{"formula": "Si", "sg": "No. 206", "xc": "WC", "remark": "without LO-TO splitting", "maximum zone-center phonon frequency (no LO-TO splitting) [1/cm]": 458, "experimental value": "Si (diamond, Fd-3m): highest zone-centre phonon 520.2 cm⁻¹ (single crystal, 298 K, Raman scattering)"}
{"formula": "Nb₃S₅Se", "sg": "No. 156", "xc": "r²SCAN+D3(BJ)", "remark": "without LO-TO splitting", "maximum zone-center phonon frequency (no LO-TO splitting) [1/cm]": 395}
{"formula": "NbCoAg", "sg": "No. 194", "xc": "PBEsol", "remark": "without LO-TO splitting", "maximum zone-center phonon frequency (no LO-TO splitting) [1/cm]": 241}
{"formula": "Sn2TiO4", "sg": "P42/mbc", "xc": "CHGNet 0.3.0 (machine-learned potential)", "remark": "without LO-TO splitting", "maximum zone-center phonon frequency (no LO-TO splitting) [1/cm]": 493}
{"formula": "Li2SrI4", "sg": "C2/m", "xc": "PBEsol", "remark": "without LO-TO splitting", "maximum zone-center phonon frequency (no LO-TO splitting) [1/cm]": 312}
{"formula": "CdZn₃S₃Se", "sg": "No. 160", "xc": "Stillinger-Weber (force field)", "remark": "without LO-TO splitting", "maximum zone-center phonon frequency (no LO-TO splitting) [1/cm]": 454}
{"formula": "KZn2AlO4", "sg": "I-42m", "xc": "MACE-MPA-0 (machine-learned potential)", "remark": "without LO-TO splitting", "maximum zone-center phonon frequency (no LO-TO splitting) [1/cm]": 686}
{"formula": "MgCN2", "sg": "R-3m", "case": "at 8 GPa", "xc": "PBEsol", "remark": "without LO-TO splitting", "maximum zone-center phonon frequency (no LO-TO splitting) [1/cm]": 2205}
{"formula": "Pb2Mg2SeSTe2", "sg": "Pm", "xc": "PET-MAD-S 1.6 (machine-learned potential)", "remark": "without LO-TO splitting", "maximum zone-center phonon frequency (no LO-TO splitting) [1/cm]": 247}
{"formula": "Rb2NaCaF6", "sg": "Fm-3m", "case": "at 6 GPa", "xc": "optB88-vdW", "remark": "without LO-TO splitting", "maximum zone-center phonon frequency (no LO-TO splitting) [1/cm]": 515}
{"formula": "Ti₄CuGaC₂", "sg": "No. 187", "xc": "SevenNet-0 (machine-learned potential)", "remark": "without LO-TO splitting", "maximum zone-center phonon frequency (no LO-TO splitting) [1/cm]": 562}
{"formula": "Pb₂CuO₂F₂", "sg": "No. 139", "xc": "SevenNet-l3i5 (machine-learned potential)", "remark": "without LO-TO splitting", "maximum zone-center phonon frequency (no LO-TO splitting) [1/cm]": 562}
{"formula": "CsRbSn2F6", "sg": "Pm", "case": "on the lattice of CsRbGe2F6", "xc": "HSE06", "remark": "without LO-TO splitting", "maximum zone-center phonon frequency (no LO-TO splitting) [1/cm]": 510}
{"formula": "KLaTi2O6", "sg": "C2/m", "case": "+1% uniaxial strain along [010]", "xc": "PBEsol", "remark": "without LO-TO splitting", "maximum zone-center phonon frequency (no LO-TO splitting) [1/cm]": 827}
{"formula": "SrZnO₂", "sg": "No. 166", "xc": "PET-OMAD-S (machine-learned potential)", "remark": "without LO-TO splitting", "maximum zone-center phonon frequency (no LO-TO splitting) [1/cm]": 758}
{"formula": "Hg₂Ag₃", "sg": "No. 12", "xc": "HSE12s", "remark": "without LO-TO splitting", "maximum zone-center phonon frequency (no LO-TO splitting) [1/cm]": 118}
{"formula": "V₆Mo₃MnCr₂", "sg": "No. 65", "case": "-1.2% uniaxial strain along [010]", "xc": "r²SCAN", "remark": "without LO-TO splitting", "maximum zone-center phonon frequency (no LO-TO splitting) [1/cm]": 338}
{"formula": "Ta₂VCo₂Ni", "sg": "No. 12", "xc": "r²SCAN", "remark": "without LO-TO splitting", "maximum zone-center phonon frequency (no LO-TO splitting) [1/cm]": 358}
{"formula": "RbAgC₂", "sg": "No. 123", "case": "on the lattice of KAgC2", "xc": "PBEsol", "remark": "without LO-TO splitting", "maximum zone-center phonon frequency (no LO-TO splitting) [1/cm]": 1982, "experimental value": "unstrained RbAgC2 (P4/mmm): highest zone-centre phonon 1961 cm⁻¹ (powder, Raman)"}
{"formula": "SnCd₅Se₅Te", "sg": "No. 156", "xc": "PET-OMat-S (machine-learned potential)", "remark": "without LO-TO splitting", "maximum zone-center phonon frequency (no LO-TO splitting) [1/cm]": 150}
{"formula": "Co7In", "sg": "Fm-3m", "case": "on the lattice of Rh7In", "xc": "HSE06", "remark": "without LO-TO splitting", "maximum zone-center phonon frequency (no LO-TO splitting) [1/cm]": 262}
{"formula": "Na₂LaBiS₄", "sg": "No. 10", "case": "+1.5% uniaxial strain along [100]", "xc": "r²SCAN+D4", "remark": "without LO-TO splitting", "maximum zone-center phonon frequency (no LO-TO splitting) [1/cm]": 266}
{"formula": "Pd4AuCuSn2", "sg": "Amm2", "xc": "SevenNet-l3i5 (machine-learned potential)", "remark": "without LO-TO splitting", "maximum zone-center phonon frequency (no LO-TO splitting) [1/cm]": 171}
{"formula": "BeB2C2", "sg": "Pnnm", "xc": "PBEsol", "remark": "without LO-TO splitting", "maximum zone-center phonon frequency (no LO-TO splitting) [1/cm]": 1235}